TPSS gives hexagonal vanadium diboride a DOS within ~0.2 eV of EF of 0.405 states/eV per atom and a mean magnitude of the group velocity on the Fermi surface of 4.968 10⁵ m/s.

HSE06 gives InNiSe2 (P-6m2) (remark: doubtful) a DOS within ~0.4 eV of EF of 0.510 states/eV per atom.

HSE06 predicts that Ta2MoN3 (R32) (+1% uniaxial strain along [0001]) has a lowest q = 0 optical phonon frequency ν_opt (minus sign if imaginary) of 176.9 1/cm.

PBEsol predicts that Ba4Zn2Bi3P (Cm) (remark: doubtful: the gap is so narrow that the bands may be inverted) has an average electron effective mass of 0.54 mₑ.

PBEsol gives RbYSnBr6 (P312) an elastic-constant Debye temperature TD of 96.15 K.

OFR2 predicts that LuInB2O6 (R-3) has an atomic volume of 10.9 Å3/atom.

PBEsol predicts that YSO (Cmce) has an atomic volume of 16.1 Å3/atom.

r2SCAN gives MgSnSeO6 (P312) (remark: without LO-TO splitting) a top zone-centre optical mode of 675 1/cm.

r2SCAN predicts that BaMgZn2Al2 (P-3m1) has an atomic volume of 22.9 Å3/atom.

HSE12 gives Mg2Si (Fm-3m) (+4.5% shear strain between [001] and [110]) a computed Eg (direct) of 2.471 eV. As measured, unstrained Mg2Si (Fm-3m) has a smallest direct gap of 2.17 eV (roughly, at 77 K, by reflectivity).

r²SCAN+D3(BJ)-ATM gives InAlWO6 (P-31c) (+3% biaxial (0001) strain at constant perpendicular cell length) (remark: without LO-TO splitting) a top zone-centre optical mode of 787 1/cm.

HSE06 predicts that Cu2ZnSiS4 (Pmn21) (+2.25% uniaxial strain along [001], other dimensions held) has a computed energy gap of 2.61 eV. As measured, unstrained Cu2ZnSiS4 (orthorhombic, wurtzite-derived, Pmn21) has a band gap of 3.25 eV.

r2SCAN gives Sc2PbSnO6 (R-3) an average electron effective mass of 0.90 mₑ.

r2SCAN predicts that CsRbLiInH6 (P3m1) ((0001) biaxial strain, ε = -0.8%) has an energy relative to the unstrained structure of 0.325 meV atom⁻¹ and an average in-plane normal stress (+ tensile, − compressive) of -0.388 GPa.

r2SCAN gives BaSrW2O8 (I-4m2) a static dielectric constant of 6.9.

SevenNet-l3i5 (machine-learned potential) predicts that Ag3SO4F (P-43m) (uniaxial [110] strain of -1%) has an energy relative to the unstrained structure of 0.071 meV atom⁻¹ and a uniaxial stress σ (positive in tension) of -0.159 GPa.